1. CrSiTe₃ (chromium silicon telluride) (R-3): PET-OMat-S+D3(BJ) (machine-learned potential) volume 25.9 Å^3/atom
2. SnSi2O6 (C2): PBE volume 14.9 Å^3/atom
3. Ge₄STeSe₂ (Pm): LDA volume 22.3 Å^3/atom
4. Zr2CoFeIn (Cmmm): PBEsol volume 16.7 Å^3/atom
5. alpha-thallium: PET-MAD-S 1.6 (machine-learned potential) volume 30.1 Å^3/atom [measured: volume 28.57 Å³/atom (297 K, diffraction)]
6. Ti₂SnO₆ (C222): rigid-ion Morse (force field) volume 20.7 Å^3/atom
7. VMn₇N₂ (P4/mmm): MACE-MPA-0 (machine-learned potential) volume 10.7 Å^3/atom
8. Co₂GeSi (P2₁): CHGNet 0.3.0 (machine-learned potential) volume 11.6 Å^3/atom
9. ZrHfSiO₆ (P2): PBEsol volume 20.6 Å^3/atom
10. KRbCrF₆ (F-43m): LAK volume 15.5 Å^3/atom
11. alpha-cobalt: r2SCAN volume 10.6 Å^3/atom [measured: volume 11.07 Å³/atom (diffraction)]
12. BAl₂P₂As (Imm2): CHGNet 0.3.0 (machine-learned potential) volume 18.4 Å^3/atom